Calculated properties

## Hf2TiVO8 (Cm, No. 8)
SevenNet-0 (machine-learned potential) results
modulus of rigidity (Hill average): 47.67 GPa
modulus of elasticity (Hill average): 129.6 GPa
highest phonon frequency at q = 0 for the cell used in the calculation: 797.1 1/cm
mixing energy relative to Ti3VO8 and Hf3VO8 in the Cm structure: 19.42 meV per atom
Poisson's ratio νH in the Hill approximation: 0.359
vL (polycrystal): 6.023 km/s

## NaMgAs (P4/nmm), Se substituting for As, 1 in 8
DFT (PBE) results
substitutional energy: -0.08 eV

## MgTaNbO6 (P-421m, No. 113), (100) face, 4.7-Å-thick slab
HSE06@PBE results
calculated energy gap: 5.05 eV

## Rb2S3 (Cmc21, No. 36), (100) face, 15.1-Å-thick slab
PET-OMAD-S (machine-learned potential) results
specific surface energy: 0.21 J/m^2

## RuPd2Bi3 (R-3c, No. 167)
DFT (PBEsol) results
ρ: 12.12 g/cm3
average nearest-neighbour interatomic distance: 2.752 angstrom
unit cell dimension a: 7.282 angstrom
lattice parameter c: 16.84 angstrom
average distance from Ru to its 8 nearest neighbors: 2.794 angstrom

## 3R-WS2 (R3m, No. 160), ultrathin sheet, thickness of 2 layers
rev-vdW-DF2 results
remark: doubtful
VBM depth below vacuum: 5.45 eV
experiment: WS2 (R3m): ionisation energy 5.74 eV (film, 1 layer)

## AuNiSn (I4/mmm, No. 139), (001) face, 12.5-Å-thick slab
DFT (PBEsol) results
density of states within about 0.2 eV of the Fermi energy: 0.680 states/eV per atom

## CoAgAl2 (P4mm, No. 99), (110) face, 9.0-Å-thick slab
MACE-MPA-0 (machine-learned potential) results
specific surface energy: 1.01 J/m^2

## IrRhPt6 (P-6m2)
DFT (PBE) results
density of states within about 0.4 eV of the Fermi energy: 1.647 states/eV per atom

## ordered Na0.25Li0.75Cl (Pm-3m, No. 221)
DFT-LDA results
modulus of rigidity (Hill average): 25.78 GPa
modulus of elasticity (Hill average): 63.58 GPa
mixing energy relative to LiCl and NaCl in the Fm-3m structure: 34.27 meV per atom
Poisson's ratio νH in the Hill approximation: 0.233
vL (polycrystal): 5.697 km/s
transverse sound velocity vt of the polycrystalline aggregate: 3.361 km/s

## BeO (P42/mnm, No. 136)
HSE06@PBE results
calculated largest energy gap near the Fermi level: 9.051 eV
calculated energy of the lowest unoccupied state relative to the highest occupied state: 9.051 eV
experiment: BeO (P63mc): band gap 10.6 eV

## In4SiGe3O14 (R-3m, No. 166)
SevenNet-0+D3(BJ) (machine-learned potential) results
modulus of rigidity (Hill average): 81.92 GPa
modulus of elasticity (Hill average): 217.9 GPa
highest phonon frequency at q = 0 for the cell used in the calculation: 808.6 1/cm
Poisson's ratio νH in the Hill approximation: 0.330
vL (polycrystal): 6.951 km/s
transverse sound velocity vt of the polycrystalline aggregate: 3.504 km/s